When Cu2 Ge1 O6 Sn1 (R3, No. 146) is calculated with PBEsol, the V/N is 10.3 Å³/atom.
When lithium thioantimonate (P-43m, No. 215) is calculated with LDA, the K0 is 10 GPa.
When Ru5CuAl6 (Cmmm) (-3.6% uniaxial strain along [001]) is calculated with rSCAN, the density of states within about 0.4 eV of the Fermi energy is 0.462 states/eV per atom.
When MgZnO2 (P3m1) (+3% biaxial strain in the (0001) plane) is calculated with vdW-DF-C09 (remark: doubtful: it relaxed to a cell whose proportions differ from the given one's by over 8%), the strain-induced change in total energy is -3.349 meV/atom and the half-trace of the in-plane stress tensor (compression negative) is -8.373 GPa.
We ran GW (G0W0 from PBE) on B1 Cl1 N2 Sn1 (I-4m2, No. 119) and found that its calculated Eg is 2.04 eV.
When ScNbO4 (P-4m2) (at 8 GPa) is calculated with PBE, the harmonic average of the effective mass of holes over crystal directions is 1.253 mₑ.
We ran PBEsol on Nb1 Ni2 Pt1 Si4 (Pm, No. 6) and found that its density of states within about 0.2 eV of the Fermi energy is 0.418 states/eV per atom.
We ran PBE0 on Cu1 Ga1 O8 W2 (P2, No. 3) and found that its calculated Eg is 2.25 eV.
We ran LDA on HfZr3C2N2 (Cm) (-1.5% biaxial strain in the (001) plane) and found that its strain-induced change in total energy is 10.71 meV/atom and its half-trace of the in-plane stress tensor (compression negative) is -9.538 GPa.
We ran r2SCAN+rVV10 on Cd1 O6 Sn5 (Pmm2, No. 25) (remark: doubtful) and found that its density of states within about 0.4 eV of the Fermi energy is 0.112 states/eV per atom.
We ran rigid-ion Morse (force field) on tetragonal germanium dioxide (biaxially strained by +0.75% in the (110) plane) (remark: without LO-TO splitting) and found that its highest optical phonon frequency at Γ is 962 1/cm. When unstrained GeO2 (rutile-type, P42/mnm) is measured, the highest zone-centre phonon is 873 cm⁻¹ (300 K, micro-Raman spectroscopy).
We ran MACE-MPA-0 (machine-learned potential) on In2 O6 Sc1 Ti1 (I4/m, No. 87) and found that its min. optical phonon freq. at Γ (imag. as negative) is -207.5 1/cm.
We ran PET-OMat-S (machine-learned potential) on MgZn5O6 (P3m1) (-1% biaxial strain in the (0001) plane) and found that its V/N is 12.2 Å³/atom.
When Os1 P1 Ti1 (P-62m, No. 189) (biaxially strained by -3% in the (10-10) plane) is calculated with PET-OMat-S (machine-learned potential), the V/N is 13.5 Å³/atom.
We ran LDA on 2H-gallium antimonide and found that its min. optical phonon freq. at Γ (imag. as negative) is 38.28 1/cm.
When a sheet of MnFeP2O6 is calculated with HSE06, the largest atomic spin magnetic moment is 4.538 μ_B.
We ran vdW-DF-cx on WO3 (Cmcm) (+1.6% biaxial strain in the (010) plane) (remark: doubtful) and found that its harmonic average of the effective mass of holes over crystal directions is 1.624 mₑ.
When Al1 Ga1 O4 Zn1 (R3m, No. 160) is calculated with SevenNet-l3i5 (machine-learned potential), the V/N is 10.7 Å³/atom.
When Fe1 H4 Mn1 O4 (P2/m, No. 10) is calculated with LDA (remark: not the ground state), the net magnetic moment μ is 0.90 μ_B/atom.
We ran r2SCAN on Ge1 O4 Ti1 (P312, No. 149) (using the GeSiO4 cell parameters) and found that its average electron effective mass is 2.47 mₑ.
We ran MACE-MPA-0+D3(BJ) (machine-learned potential) on Cl3 Si1 (C2/m, No. 12) (+6.75% shear, axes [010] and [100]) (remark: without LO-TO splitting) and found that its highest optical phonon frequency at Γ is 602 1/cm.
When SiC (P3m1) (+2.25% shear strain between [0001] and [1-100]) is calculated with PBEsol (remark: without LO-TO splitting), the highest optical phonon frequency at Γ is 920 1/cm. Experiment gives unstrained SiC (3-layer polytype, F-43m) a highest zone-centre phonon of 795 cm⁻¹ (Raman).
We ran PBE on LaYO3 (P3m1) and found that its V/N is 15.2 Å³/atom.
We ran PBEsol on Ba2 O6 Sc1 Ta1 (Pmm2, No. 25) (biaxially strained by -2% in the (010) plane) and found that its V/N is 13.4 Å³/atom.